{"formula": "Zr5HfCN5", "sg": "P3m1", "xc": "PBEsol", "atomic volume [Å3/atom]": 12}
{"formula": "Cu2MgSiO4", "sg": "P-3m1", "case": "at 3 GPa", "xc": "rigid-ion Morse (force field)", "atomic volume [Å3/atom]": 11}
{"formula": "Mg2ZrTiO6", "sg": "P4/mmm", "xc": "PBEsol", "calculated smallest direct gap [eV]": 1.038}
{"formula": "Sn2CGe", "sg": "R3m", "case": "+2.25% biaxial strain in the (0001) plane, other dimensions held", "xc": "LDA", "average distance from each atom to its closest neighbor [angstrom]": 2.325, "shortest bond length from Ge to its first coordination sphere [angstrom]": 2.546, "distance from Ge to its farthest first-shell neighbor [angstrom]": 2.641}
{"formula": "Ga7N4As3", "sg": "R3m", "xc": "PET-OMAD-S (machine-learned potential)", "B_0 [GPa]": 102}
{"formula": "cadmium metastannate (CdSnO3)", "sg": "C2/m", "case": "-1.2% uniaxial strain along [010]", "xc": "r²SCAN", "total energy per atom referenced to zero strain [meV per atom]": 1.297, "uniaxial tensile stress (negative in compression) [GPa]": -2.371}
{"formula": "AlBP2", "sg": "R3m", "xc": "PBE+D2", "calculated smallest direct gap [eV]": 1.465}
{"formula": "V6SnGe", "sg": "Pm-3", "case": "+3% biaxial strain in the (001) plane, other dimensions held", "xc": "SevenNet-0 (machine-learned potential)", "total energy per atom referenced to zero strain [meV per atom]": 25.04, "half-trace of the in-plane stress tensor (compression negative) [GPa]": 8.533}
{"formula": "FeCoNi2", "sg": "Pmma", "case": "+0.8% biaxial strain in the (001) plane", "xc": "MACE-MPA-0 (machine-learned potential)", "total energy per atom referenced to zero strain [meV per atom]": 1.624, "half-trace of the in-plane stress tensor (compression negative) [GPa]": 2.862}
{"formula": "In2GaAl3Sb6", "sg": "Cm", "xc": "LDA", "atomic volume [Å3/atom]": 30}
{"formula": "4H hexagonal metallic silver", "xc": "PET-MAD-S 1.6 (machine-learned potential)", "atomic volume [Å3/atom]": 17, "measured": "volume 18.04 Å³/atom (diffraction)"}
{"formula": "TiSiC2", "sg": "P3m1", "case": "on the lattice of HfSiC2", "xc": "PBEsol", "average distance from each atom to its closest neighbor [angstrom]": 2.005, "mean distance d_avg of the 4 nearest atoms from the Ti site [angstrom]": 2.076}
{"formula": "Mo3TaS8", "sg": "P-6m2", "xc": "PET-MAD-S 1.6 (machine-learned potential)", "remark": "doubtful: it includes the strain energy of another functional's geometry", "ΔH_f [eV atom⁻¹]": -1.0}
{"formula": "SnGe3O8", "sg": "Cmmm", "case": "-1.5% uniaxial strain along [001]", "xc": "r2SCAN+D3(BJ)", "atomic volume [Å3/atom]": 10}
{"formula": "YScTi2O6", "sg": "P21/c", "xc": "PBEsol", "mass per unit volume [g/cc]": 4.698, "average distance from each atom to its closest neighbor [angstrom]": 2.013, "lattice constant a [angstrom]": 5.283, "cell length b [angstrom]": 5.549, "lattice constant c [angstrom]": 9.415, "conventional-cell β [degrees]": 123.5}
{"formula": "SnGeBi2Sb2S8", "sg": "P2", "xc": "MACE-MPA-0 (machine-learned potential)", "ΔH_f [eV atom⁻¹]": -0.2}